Q: What does GGA-PBEsol give for C1 Cr2 Mo1 N2 (#38)?
A: The volume per atom is 8.6 Å^3/atom.

Q: What does GGA-PBE give for Ag1 Cs2 F6 Y1 (#225) ((110) in-plane biaxial strain of +3%)?
A: The total (electronic + ionic) dielectric constant is 17.1.

Task: estimate the RPBE result for Fe2CoPd (R3m).
Answer: net magnetization 1.90 μB per atom

Task: estimate the TPSS result for h-MgO (P63/mmc).
Answer: Hill-averaged shear modulus GH 61.41 GPa, aggregate Young's modulus Y (VRH) 159.2 GPa and relative energy (rocksalt phase = 0) 74.56 meV/atom
In the lab, MgO (cubic, Fm-3m) shows a Young's modulus of 320 GPa. In the lab, MgO (periclase, Fm-3m) shows a shear modulus of 130.8 GPa (single crystal, 298 K, Hill average from single-crystal moduli).

Q: What does SCAN give for Hg1 Ti3 (#221)?
A: The volume per atom is 17.1 Å^3/atom.
In experiments on it, the volume is 18.07 Å³/atom (diffraction).

Task: estimate the MACE-MPA-0 (machine-learned potential) result for Ge3 Si5 Ti8 (#12) (remark: doubtful).
Answer: volume per atom 15.2 Å^3/atom

Task: estimate the rev-vdW-DF2 result for InBP2 (R3m) (-1.2% biaxial strain in the (0001) plane).
Answer: electronic DOS in a window of about ±0.2 eV centered on the Fermi energy 0.133 states/eV per atom

Task: estimate the GGA-PBEsol result for O6 Sr2 Ti1 Zr1 (#38).
Answer: min. optical phonon freq. at Γ (imag. as negative) 70.83 1/cm

Q: What does GGA-PBEsol give for S5 Se3 Sn4 (#8) (+0.8% uniaxial strain parallel to [100])?
A: The longest Sn–X distance (X = first-shell neighbor) is 2.702 Å and the average lateral strain is -0.185 %.

Q: What does rVV10 give for N1 Re2 (#194) (remark: doubtful: it includes the strain energy of another functional's geometry)?
A: The enthalpy of formation is 0.04 eV/atom.
Experimentally, N1 Re2 (phase not stated) has a formation enthalpy of 4.1 kJ/mol (298 K).

Q: What does r²SCAN give for Ag1 Bi1 O2 (#12) (remark: doubtful: it includes the strain energy of another functional's geometry)?
A: The enthalpy of formation is -0.85 eV/atom.

Q: What does rev-vdW-DF2 give for Cu1 Ge2 O5 Sn1 (#156)?
A: The calculated density is 5.095 g/cm³, the mean nearest-neighbour (NN) spacing is 2.021 Å, the lattice constant a is 3.174 Å, the lattice parameter c is 15.22 Å and the mean distance between the copper site and the 3 closest atoms is 1.833 Å.

Q: What does AM05 give for Li2 Pd7 Pt7 (#8) ((010) in-plane biaxial strain of +1.6%)?
A: The electronic DOS in a window of about ±0.4 eV centered on the Fermi energy is 1.114 states/eV per atom.

Task: estimate the LDA result for Pt7PdGeSi7 (Pm) (remark: doubtful: it includes the strain energy of another functional's geometry).
Answer: enthalpy of formation -0.67 eV/atom

Q: What does WC give for a nanosheet of Nb1 S6 W1 Zr1?
A: The electronic DOS in a window of about ±0.2 eV centered on the Fermi energy is 0.468 states/eV per atom.

Q: What does GGA-PBE give for H6 Li1 Pb1 Ti1 (#216)?
A: The lattice constant a is 7.477 Å, the calculated density is 4.260 g/cm³, the mean nearest-neighbour (NN) spacing is 1.933 Å, the minimum distance from Li to its nearest neighbors is 1.903 Å and the longest Li–X distance (X = first-shell neighbor) is 1.903 Å.